First-principles data

ThInTe in No. 129, in the ThBiTe lattice; TPSS; N(E) within ~0.2 eV of EF: 0.603 states/eV per atom
Al2B2N3Sb in No. 38, at 4 GPa; GGA-PBE; N(E) within ~0.2 eV of EF: 0.166 states/eV per atom
t-selenium, ε_biax = -0.5% in the (0001) plane; MACE-MPA-0+D3(BJ) (machine-learned potential) (remark: doubtful: it relaxed to a cell whose proportions differ from the given one's by over 8%); elastic strain energy: 0.105 meV/atom; average in-plane normal stress (+ tensile, − compressive): -0.124 GPa
La3YO6 in Cm; GGA-PBE (remark: doubtful); harmonic mean of the directional hole effective masses: 2.117 mₑ
NbCu in No. 187; LDA (remark: without LO-TO splitting); highest optical phonon frequency at Γ: 237 1/cm
zincblende aluminum arsenide, at 4 GPa; PBE+D3(BJ) (remark: without LO-TO splitting); highest optical phonon frequency at Γ: 381 1/cm [measured: AlAs (zinc blende, F-43m) at ambient pressure: highest zone-centre phonon 363 cm⁻¹ (Raman)]
Nb2S5 in No. 139; GGA-PBE; E_f: -0.53 eV atom⁻¹
Ba2YCu3O8 in No. 123, ε_biax = -3% in the (001) plane; GGA-PBEsol (remark: doubtful); N(E) within ~0.4 eV of EF: 0.474 states/eV per atom
spinel nickel germanate, +1.6% equibiaxial strain in (001), other strain components zero; GGA-PBEsol; average nearest-neighbor distance ⟨dNN⟩: 1.880 angstrom; shortest bond length from Ge to its first coordination sphere: 1.813 angstrom; distance from germanium to the furthest atom in its first coordination sphere: 1.813 angstrom
TiPtS4 in No. 10; PBE+D3(BJ); atomic volume: 18.2 Å³/atom
Hg5S3Te2 in No. 119; PET-OMat-S (machine-learned potential) (remark: without LO-TO splitting); highest optical phonon frequency at Γ: 225 1/cm
PbO, sheet, +3% uniaxial strain in its plane, at right angles to a shortest lattice vector; GGA-PBEsol; valence band maximum below the vacuum level: 4.71 eV